Simulation summary

Compound; Symmetry; Case; Theory; Remark; Result; experiment
(010) Lu2N3Y surface; Immm; thickness t = 7.2 Å; GGA-PBE; -; "mean nearest-neighbour (NN) spacing 2.334 Å; film thickness (nucleus to nucleus) 4.759 Å; shortest interatomic distance 2.319 Å"; -
(11-20) Al2NP surface; R3m; thickness t = 3.4 Å; PBE+D3(BJ); -; CBM depth below vacuum 3.34 eV; -
InGaPSb; R3m; (11-20) surface, 6.4 Å film; GGA-PBEsol; doubtful: it includes the strain energy of another functional's geometry; surface energy σ 0.47 J m-2; -
Al2LaO6Y; R32; Bi on the Y site (BiY), sublattice concentration 1/4; LDA; doubtful: it includes the strain energy of another functional's geometry; substitutional energy 6.95 eV; -
CdS3SeZn3; Cm; -; MACE-MPA-0+D3(BJ) (machine-learned potential); -; "Hill shear modulus 23.74 GPa; modulus of elasticity (Hill average) 63.84 GPa; Poisson's ratio (Hill) 0.345"; -
MgSb2Sn; R3m; neutral Mg vacancy (VMg), 28-site supercell, all Δμ = 0 relative to the elemental phases; r2SCAN+rVV10; doubtful: it includes the strain energy of another functional's geometry; E_form 2.23 eV; -
bcc Fe; Im-3m; Mn substituting for Fe, 12.5% Mn; GGA-PBE; -; "DOS within ~0.4 eV of E_F 1.079 states/eV per atom; near-E_F spin polarization 42.89 %; total spin moment m_s of the cell 16.38 Bohr magnetons; max. atomic spin moment m_s 2.244 Bohr magnetons"; -
CoCuAl; F-43m; -; PET-OMat-S (machine-learned potential); -; bulk modulus K 120 GPa; -
(11-20) hcp Hf surface; -; thickness t = 8.0 Å; r²SCAN; doubtful; DOS within ~0.2 eV of E_F 0.608 states/eV per atom; -
(010) GeSiTi surface; Fdd2; thickness t = 10.8 Å; GGA-PBEsol; -; work function Φ 3.96 eV; -
Ag10PS8Sb; Cm; neutral interstitial Cu (Cu_i), 40-site supercell, all Δμ = 0 relative to the elemental phases; r2SCAN+D3(BJ)-ATM; doubtful: it includes the strain energy of another functional's geometry; E_form 1.01 eV; -
(010) Cu2GeSe3 surface; Cc; thickness t = 17.9 Å; r2SCAN+rVV10; -; CBM depth below vacuum 4.68 eV; -
(010) Ge4SiSn surface; Imm2; 8.2 Å thick hydrogen-passivated film; GGA-PBEsol; -; calculated electronic band gap 0.78 eV; -
ThCr2Si2-type BaRh2As2; I4/mmm; -; LDA; -; average volume per atom 20.4 Å³ per atom; -
B1 HfN; -; -; HSE03; -; calculated electronic band gap 0.00 eV; band gap = 0 eV (a metal, no gap)
(100) B2Ru surface; Pmmn; thickness t = 7.1 Å; PET-OMAD-S (machine-learned potential); -; surface energy σ 2.77 J m-2; -
(11-20) Ge2S3Sn surface; P3m1; thickness t = 3.8 Å; HSE; -; calculated direct gap E_g,dir 2.003 eV; -
(100) Al4PdZn surface; I422; thickness t = 6.2 Å; WC; doubtful; DOS within ~0.2 eV of E_F 0.481 states/eV per atom; -
CHf2N2Nb; P3m1; -; LAK; -; DOS within ~0.4 eV of E_F 0.273 states/eV per atom; -
zinc-blende GaP; F-43m; (110) surface, 11.7 Å film; HSE06@PBE; -; VBM depth below vacuum 5.76 eV; ionisation energy = 5.98 eV (single crystal, (110) face, 1x1 surface)
(11-20) CdNiSe2 surface; R3m; thickness t = 8.2 Å; GGA-PBE; -; surface energy σ 0.23 J m-2; -
Be2IP; R3m; -; PBE+D3(BJ); -; "a 3.699 Å; lattice constant c 19.91 Å; crystal density 3.716 g cm⁻³; mean nearest-neighbour (NN) spacing 2.174 Å; mean interlayer distance 6.635 Å"; -
C3Hf2Ta; P-3m1; neutral C vacancy (VC) (next to 6 Hf), 24-site supercell, all Δμ = 0 relative to the elemental phases; GGA-PBEsol; -; E_form 1.35 eV; -
hexagonal close-packed Pd; -; -; SevenNet-l3i5 (machine-learned potential); -; average volume per atom 15.5 Å³ per atom; Pd (Fm-3m): volume = 14.71 Å³/atom (diffraction)